Computed values

Calculations on the (001) face of W2MoSi6 (C222) (6.6 Å slab) with PBE yield a work function Φ of 4.25 eV. Calculations on an atomically thin sheet of GeSb2Se4 (R3m) (1-layer) with LDA (remark: doubtful) yield a work function Φ of 5.09 eV. Calculations on a film with its surfaces parallel to the (10-10) planes of CrGeTe2 (roughly 11 angstroms thick, using the ordered phase's crystallographic axes, outermost tellurium atoms replaced by sulfur) with PBE yield a work function Φ of 4.58 eV. With PBEsol, we obtain for the (110) face of MoGeSi (I4mm) (11.6 Å slab) a work function Φ of 4.29 eV. Calculations on a Sn atom occupying a Sb lattice site in a sheet of ordered BiSbSe0.5Te2.5 (1 out of 4) with PBEsol+D3(BJ) (remark: doubtful) yield a work function Φ of 4.97 eV. Calculations on the (001) surface of LiCoAs (P4/nmm) (12.1 Å film) with LDA yield a work function Φ of 2.96 eV. With PBE, we obtain for the (110) surface of Ni3Cu2Al5 (P4/mmm) (8.3 Å film) a work function Φ of 4.67 eV. With PBE+rVV10L, we obtain for the (10-10) face of hcp ruthenium metal (P63/mmc) (11.7 Å slab) a work function Φ of 4.91 eV. Experiment gives it a work function of 4.6 eV (single crystal, (10-10) face, recommended from several methods). Calculations on an atomically thin sheet of rhombohedral indium zinc sulfide (R3m) (2 ML) with PBE+D3(BJ) (remark: doubtful) yield a work function Φ of 6.86 eV. Calculations on the (001) face of gamma-TiCu (11.7 Å slab) with PBE yield a work function Φ of 4.17 eV. With PBEsol, we obtain for the (11-20) face of Hf2Zr2CN3 (R3m) (6.4 Å slab) a work function Φ of 3.28 eV. Calculations on the (111) face of CuAl3 (Pm-3m) (9.0 Å slab) with r²SCAN yield a work function Φ of 4.01 eV. With PBE, we obtain for the (11-20) surface of YSi2 (P6/mmm) (10.2 Å film) a work function Φ of 3.79 eV. When YSi2 (phase not stated) is measured, the work function is 3.2 eV (thermionic emission). Calculations on the (001) face of CoWP (Pnma) (13.4 Å slab) with PBEsol yield a work function Φ of 4.41 eV. Calculations on the (11-20) face of melonite (nickel ditelluride) (9.6 Å slab) with PBEsol yield a work function Φ of 4.69 eV. Experimentally, NiTe2 (P-3m1) has a work function of 4.5 eV (single crystal, (0001) face, 300 K, low-energy cutoff in two-photon photoemission). With PBE, we obtain for the (010) surface of IrMoO5 (Amm2) (7.9 Å film) a work function Φ of 5.25 eV. With PBEsol, we obtain for the (100) face of monoclinic cobalt monogermanide (C2/m) (17.1 Å slab) a work function Φ of 4.57 eV. With PBEsol, we obtain for the (100) face of ThCr2Si2-type ScCo2Si2 (5.6 Å slab) a work function Φ of 4.53 eV. With PBEsol, we obtain for the (001) face of tetragonal molybdenum digermanide (4.1 Å slab) a work function Φ of 4.47 eV. Calculations on the (100) face of Zr3Ta2C5 (R-3m) (11.2 Å slab) with PBE yield a work function Φ of 4.60 eV. Calculations on a film with its surfaces parallel to the (101) planes of Th2Cu (approximately 9 Å thick, with Au on the outermost Cu sites) with LDA yield a work function Φ of 3.63 eV. Calculations on the (100) face of TiTaCo2Si2 (Pmn21) (7.3 Å slab) with PBEsol yield a work function Φ of 4.62 eV. Calculations on the (110) face of half-Heusler MnNiAs (4.0 Å slab) with LDA yield a work function Φ of 4.39 eV. Calculations on a film with its surfaces parallel to the (001) planes of ScAg2 (approximately 14 Å thick) with PBE yield a work function Φ of 4.43 eV.